Simulation summary

Task: estimate the MS2 result for AlB2N2P [I-4m2] ([001] axis strained uniaxially by +1.5%).
Answer: volume 9.4 Å3/atom

Task: estimate the HSE06 hybrid DFT result for Ta3Pd2 [I4/mmm].
Answer: volume 16.7 Å3/atom

Measurements on HfGeS (P4/nmm) find a volume of 17.25 Å³/atom (diffraction).
Task: estimate the DFT-LDA result for HfGeS [P4/nmm].
Answer: volume 16.5 Å3/atom

Experimentally, CsPbI3 (Pnma) has a volume of 44.51 Å³/atom (295 K, diffraction).
Q: What does r2SCAN meta-GGA give for the cesium lead iodide CsPbI3 [R-3c]?
A: The volume is 49.7 Å3/atom.

Task: estimate the PET-OMAD-S (machine-learned potential) result for ordered Hf0.5Zr1.5Pd [P4mm].
Answer: volume 19.3 Å3/atom

Q: What does r2SCAN+D3(BJ) give for In2Ga6Se7S [P3m1] ((0001) biaxial strain, ε = +0.5%)?
A: The volume is 25.6 Å3/atom.

Q: What does PET-MAD-S 1.6 (machine-learned potential) give for Zn4Mg2Se4TeS [Cm]?
A: The volume is 24.4 Å3/atom.

Task: estimate the AM05 result for intermetallic TiV2Ru [F-43m] (under an applied pressure of 9 GPa).
Answer: volume 13.0 Å3/atom

Q: What does Hartree-Fock give for CsK3Au2Bi2 [Pm]?
A: The volume is 43.9 Å3/atom.

Q: What does HSE06+D3(BJ) give for NbS2 [R-3m] (-0.5% biaxial strain in the (0001) plane)?
A: The volume is 18.2 Å3/atom.

Q: What does rev-vdW-DF2 give for PtPdSe4 [P-1]?
A: The volume is 20.7 Å3/atom.

Task: estimate the PET-OMat-S+D3(BJ) (machine-learned potential) result for GaAlN2 [Pmmn] (-3% biaxial strain in the (100) plane).
Answer: volume 8.5 Å3/atom

Task: estimate the DFT-LDA result for Al4N3P [Pm] (-1.5% biaxial strain in the (001) plane).
Answer: volume 11.9 Å3/atom

In the lab, SrO2 (I4/mmm) at ambient pressure shows a volume of 13.76 Å³/atom (diffraction).
Q: What does DFT (PBEsol) give for SrO2 [C2/c] (at 2.5 GPa)?
A: The volume is 14.3 Å3/atom.

Task: estimate the DFT-LDA result for K2MgGeSe4 [I-42m] ((110) biaxial strain, ε = +1.2%).
Answer: volume 25.4 Å3/atom

Task: estimate the rVV10 result for Y2AsPSe8 [C2].
Answer: volume 27.0 Å3/atom

Q: What does HSE06 hybrid DFT give for LaNi2PO [Cmcm]?
A: The volume is 13.6 Å3/atom.

Task: estimate the PET-OMat-S (machine-learned potential) result for Ni2AuIn2 [P3m1].
Answer: volume 17.4 Å3/atom

Task: estimate the r2SCAN meta-GGA result for intermetallic ZrPtNi4 [F-43m] (under an applied pressure of 2.5 GPa).
Answer: volume 12.5 Å3/atom

Q: What does r2SCAN-L give for the zirconium aluminum silicide ZrAl2Si2 [P-3m1]?
A: The volume is 18.0 Å3/atom.

Experimentally, ZrSiO4 (I41/a) at ambient pressure has a volume of 10.09 Å³/atom (diffraction).
Q: What does DFT (PBEsol) give for reidite (ZrSiO4) (under an applied pressure of 10 GPa)?
A: The volume is 9.4 Å3/atom.

Task: estimate the r2SCAN+rVV10 result for the gold gallium oxide AuGaO2 [R-3m] (under an applied pressure of 15 GPa).
Answer: volume 11.1 Å3/atom

Task: estimate the PBEsol0 result for antiperovskite Mg3NAs.
Answer: volume 14.6 Å3/atom

Q: What does r2SCAN meta-GGA give for GeGa2O4 [Ama2]?
A: The volume is 14.7 Å3/atom.

Task: estimate the r2SCAN meta-GGA result for PbSnSSe [R3m] (+0.8% uniaxial strain along [1-100]).
Answer: volume 27.2 Å3/atom

Q: What does r2SCAN meta-GGA give for InAlPSb [Pmm2]?
A: The volume is 27.1 Å3/atom.

Q: What does HSE06 hybrid DFT give for intermetallic Ba2Ni2In [R-3m]?
A: The volume is 34.0 Å3/atom.

Q: What does r2SCAN meta-GGA give for the titanium palladium telluride TiPdTe4 [P-3m1]?
A: The volume is 27.7 Å3/atom.

Q: What does DFT (PBEsol) give for intermetallic RuAu3 [P-6m2]?
A: The volume is 16.2 Å3/atom.

Task: estimate the HSE06 hybrid DFT result for Ir8PdPt [P4/m].
Answer: volume 14.1 Å3/atom

Q: What does rev-vdW-DF2 give for ordered Hf0.5Ti0.5S2 [P-3m1] ((0001) biaxial strain, ε = +3.6%)?
A: The volume is 21.8 Å3/atom.

Q: What does EAM (force field) give for intermetallic MgAg2Al2 [C2/m] ((001) biaxial strain, ε = +1.2%) (remark: doubtful: it relaxed to a cell whose proportions differ from the given one's by over 8%)?
A: The volume is 18.6 Å3/atom.